{"formula": "Nb2TiWO8", "sg": "Cm, #8", "case": "+1.5% strain applied along the [001] axis", "xc": "r2SCAN meta-GGA", "longest Ti–neighbour distance in the first coordination sphere [Å]": 2.274, "mean lateral strain ε_lat [%]": -0.234}
{"formula": "PbSnO2", "sg": "R3m, #160", "case": "+1.5% (0001) biaxial strain", "xc": "DFT-LDA", "calculated VBM–CBM gap [eV]": 1.00}
{"formula": "ordered Mo0.75W0.25Te2", "sg": "Imm2, #44", "xc": "rev-vdW-DF2", "enthalpy of formation [eV/atom]": -0.21}
{"formula": "Zr2GeSiO8", "sg": "C2/m, #12", "xc": "DFT-LDA", "enthalpy of formation [eV/atom]": -3.08}
{"formula": "ScSb3Se2Te4", "case": "ultrathin sheet, uniaxial strain of +2.4% in the sheet plane, transverse to the shortest primitive vector", "xc": "DFT (PBEsol)", "remark": "doubtful", "VBM depth below vacuum [eV]": 4.96}
{"formula": "PbSi3Ge4", "sg": "P3m1, #156", "case": "-1.5% (0001) biaxial strain", "xc": "revPBE", "near-Fermi-level density of states (DOS, window half-width ≈ 0.4 eV) [states/eV per atom]": 0.161}
{"formula": "ZnSnS2", "sg": "R3m, #160", "xc": "rev-vdW-DF2", "electron effective mass m* [m0]": 0.44}
{"formula": "ZnAl2O4 spinel", "sg": "Fd-3m", "case": "-0.8% biaxial strain in the (001) plane", "xc": "DFT (PBE)", "E_strained − E_unstrained [meV per atom]": 1.142, "mean biaxial stress (tension positive) [GPa]": -2.160}
{"formula": "B4PN3", "sg": "P-43m", "xc": "RPBE", "harmonic mean of the directional hole effective masses [m0]": 0.427}
{"formula": "ordered Cd0.5Hg0.5Te", "sg": "P-4m2, #115", "xc": "PW91", "minimum optical phonon frequency ω_min at the Γ point (imaginary modes negative) [cm-1]": 19.83}
{"formula": "dhcp La", "sg": "P63/mmc, #194", "case": "initial space group P63/mmc", "xc": "DFT (PBEsol)", "mean atomic volume [Å^3/atom]": 34.2, "observed": "volume = 37.42 Å³/atom (diffraction)"}
{"formula": "PbSiC2", "sg": "Pmm2, #25", "xc": "DFT (PBEsol)", "near-Fermi-level density of states (DOS, window half-width ≈ 0.2 eV) [states/eV per atom]": 0.303, "⟨v_F⟩ [10⁵ m/s]": 7.916}
{"formula": "NaBiO2", "sg": "P4mm, #99", "xc": "PBE+D3(BJ)", "remark": "doubtful", "harmonic mean of the directional hole effective masses [m0]": 1.606}
{"formula": "rock-salt SiC", "sg": "Fm-3m", "xc": "PBE+D4", "mean atomic volume [Å^3/atom]": 8.1, "observed": "SiC (24-layer polytype, R3m): volume = 10.37 Å³/atom (diffraction)"}
{"formula": "Bi4O4SeTe", "sg": "C2/m, #12", "case": "+1.5% strain applied along the [001] axis", "xc": "MACE-MPA-0 (machine-learned potential)", "mean atomic volume [Å^3/atom]": 19.9}
{"formula": "Pb2SnCd2S5", "sg": "R3m, #160", "xc": "DFT-LDA", "harmonic mean of the directional hole effective masses [m0]": 0.432}
{"formula": "HfSiC2", "sg": "P3m1, #156", "xc": "WC", "calculated E_g^dir [eV]": 0.765}
{"formula": "Co2RuNi", "sg": "Cmmm", "xc": "PW91", "near-Fermi-level density of states (DOS, window half-width ≈ 0.2 eV) [states/eV per atom]": 1.379, "⟨v_F⟩ [10⁵ m/s]": 2.949, "electron spin polarization in an energy window around E_F [%]": -16.35, "max. atomic spin moment m_s [μB]": 1.306}
{"formula": "PtNi2", "sg": "I4/mmm", "xc": "TPSS", "near-Fermi-level density of states (DOS, window half-width ≈ 0.2 eV) [states/eV per atom]": 1.403, "⟨v_F⟩ [10⁵ m/s]": 3.025, "electron spin polarization in an energy window around E_F [%]": -69.55, "max. atomic spin moment m_s [μB]": 0.728}
{"formula": "Rb2LiBiCl6", "sg": "P4/mmm, #123", "xc": "GW (G0W0@PBE)", "calculated VBM–CBM gap [eV]": 2.71}
{"formula": "LiFeNbO4", "sg": "Imma", "xc": "DFT (PBE)", "max. atomic spin moment m_s [μB]": 3.616}
{"formula": "GaAlPAs", "sg": "P3m1, #156", "case": "-1% (0001) biaxial strain", "xc": "DFT (PBEsol)", "remark": "without LO-TO splitting", "highest optical phonon frequency at Γ [cm-1]": 432}
{"formula": "NaMgF3", "sg": "Pnma, #62", "case": "+2.25% (001) biaxial strain, out-of-plane dimension fixed", "xc": "r2SCAN meta-GGA", "minimum optical phonon frequency ω_min at the Γ point (imaginary modes negative) [cm-1]": 89.85, "ε_∞ (isotropic average)": 1.890, "n_∞ (orientational average)": 1.375, "observed": "unstrained NaMgF3 (orthorhombic perovskite (neighborite), Pnma): refractive index = 1.364 (at 589 nm)"}
{"formula": "L10 NiFe", "sg": "P4/mmm, #123", "xc": "MEAM (force field)", "mean atomic volume [Å^3/atom]": 11.5, "observed": "volume = 11.49 Å³/atom (diffraction)"}
{"formula": "Nb4S3Se3Te2", "sg": "P3m1, #156", "xc": "optB88-vdW", "remark": "doubtful: it includes the strain energy of another functional's geometry", "enthalpy of formation [eV/atom]": -0.86}
{"formula": "Mg2SnO4", "sg": "P-3m1, #164", "xc": "PBE+U", "calculated VBM–CBM gap [eV]": 2.16}
{"formula": "ordered W0.25Mo0.75S2", "sg": "Cm, #8", "case": "-2% strain applied along the [010] axis", "xc": "PET-OMAD-S+D3(BJ) (machine-learned potential)", "E_strained − E_unstrained [meV per atom]": 4.872, "uniaxial stress (+ tensile, − compressive) [GPa]": -4.846}
{"formula": "ordered In2S1.5Se1.5", "sg": "R32, #155", "case": "-2.4% (10-10) biaxial strain", "xc": "PET-MAD-S 1.6 (machine-learned potential)", "minimum optical phonon frequency ω_min at the Γ point (imaginary modes negative) [cm-1]": 53.22}
{"formula": "Nd3Ni6Al2", "sg": "Im-3m", "xc": "DFT (PBE)", "mean atomic volume [Å^3/atom]": 17.0}
{"formula": "PbLaScO4", "sg": "I4mm, #107", "case": "+3% strain applied along the [001] axis", "xc": "r2SCAN meta-GGA", "calculated E_g^dir [eV]": 2.288}
{"formula": "Mg2TiGeO6", "sg": "R3, #146", "case": "+0.8% strain applied along the [0001] axis", "xc": "DFT (PBEsol)", "mean lateral strain ε_lat [%]": -0.154}
{"formula": "CdSc2Te4", "sg": "I-4", "case": "-4.5% uniaxial strain along [001], other dimensions held", "xc": "r2SCAN meta-GGA", "mean nearest-neighbour distance [Å]": 2.792, "shortest Cd nearest-neighbour distance [Å]": 2.837, "longest Cd–neighbour distance in the first coordination sphere [Å]": 2.837}